## Nb2WMo (space group Pmm2), Pb substituting for Nb (site 2 of 4), 25% Pb
PBE results
a-axis length: 3.310 angstrom
lattice parameter b: 4.600 angstrom
cell length c: 9.234 angstrom
doped-site bond distance d<sub>avg</sub>, averaged over the 14 nearest neighbours: 3.064 angstrom
atomic volume change ΔΩ/Ω<sub>0</sub>: 4.066 %

## Bi1 Sb1 Se3 (space group R3m), nanosheet, 3 layers
PET-OMat-S+D3(BJ) (machine-learned potential) results
cleavage energy: 0.37 J/m2

## Ga1 In3 S1 Se3 (space group P3m1), Si dopant on a Ga site, 1 in 4
r2SCAN+D3(BJ) results
remark: doubtful: it includes the strain energy of another functional's geometry
substitutional energy: 1.90 eV

## tolbachite (CuCl<sub>2</sub>), nanosheet, 3 layers
PBE+D3(BJ) results
cleavage energy: 0.23 J/m2

## tetragonal BaTiO3 (space group P4mm), neutral Ti-on-Ba antisite, 40-atom cell, from the pure elements
PBEsol results
formation energy E<sub>f</sub>: 2.58 eV

## BeSnP2 (space group I-42d), (110) surface, 5.7 Å film
r2SCAN+D3(BJ) results
E<sub>vac</sub> − E<sub>CBM</sub>: 5.15 eV

## Mo2 N6 W1 Zr3 (space group P1), neutral antisite W on the Mo sublattice (site 2 of 2), 36-atom cell
r2SCAN results
density of states within about 0.4 eV of the Fermi energy: 0.251 states/eV per atom

## Mo
PBE results
density of states within about 0.4 eV of the Fermi energy: 0.674 states/eV per atom
polycrystalline shear modulus in the Voigt-Reuss-Hill approximation: 112.5 GPa
Hill-averaged Young's modulus: 294.9 GPa
C11: 457.8 GPa
C12: 161.6 GPa
C44: 93.44 GPa
experiment: shear modulus = 122 GPa (298 K), Young's modulus = 317 GPa (bcc, 293 K), C11 = 460 GPa (single crystal, 293 K, ultrasonic), C12 = 176 GPa (bcc), C44 = 110 GPa (bcc, single crystal, 298 K)

## Ga1 In1 Te2 (space group R-3m)
r2SCAN results
a-axis length: 4.282 angstrom
cell length c: 20.98 angstrom

## beta-Sn-type InSb (100), 5.8 Å film
PBEsol+D3(BJ) results
remark: doubtful: it includes the strain energy of another functional's geometry
surface energy γ: 0.62 J/m2

## Ge1 Si1 Ti1 (space group C2/c)
PBEsol results
ΔH<sub>f</sub>: -0.58 eV atom⁻¹

## O3 Sr1 Zr1 (space group P4/mbm)
MACE-MPA-0+D3(BJ) (machine-learned potential) results
atomic volume: 14.2 Å³ per atom
experiment: O3 Sr1 Zr1 (Pnma): volume = 13.79 Å³/atom (diffraction)

## CsCl-type CsAu (110), 6.2 Å film
HSE06@PBE results
E<sub>vac</sub> − E<sub>CBM</sub>: 1.87 eV
experiment: CsAu (Pm-3m): electron affinity = 1.5 eV

## C1 Cs1 N1 O1 (100) (space group Pnma), 3.9 Å film
HSE06@PBE results
ionisation energy: 6.86 eV

## Bi4 S3 Te3, nanosheet
PBE+D3(BJ) results
ionisation energy: 5.55 eV

## Cu1 Ni1 Ti1 (110) (space group I4mm), 8.7 Å film
SevenNet-l3i5 (machine-learned potential) results
surface energy γ: 1.41 J/m2